Computed values

| Compound | Space group | experiment | Functional | Result |
|---|---|---|---|---|
| Bi15ScV16O64 | I-4m2 | - | r2SCAN, harmonic | lowest optical phonon at Γ (negative if imaginary) by r2SCAN 34 cm⁻¹; highest phonon at Γ without the LO shift by r2SCAN 915 cm⁻¹; lowest phonon among the waves that double the cell (negative if imaginary) by r2SCAN 25 cm⁻¹; most imaginary phonon (negative, or 0 if there is none) by r2SCAN 0 cm⁻¹; top of the phonon spectrum by r2SCAN 933 cm⁻¹; mean phonon frequency by r2SCAN 345 cm⁻¹ |
| MgPt3 | Pm-3m | formation enthalpy = -178 kJ/mol (powder, 298 K, solution calorimetry in tin) | r²SCAN | formation energy -0.6 eV/atom |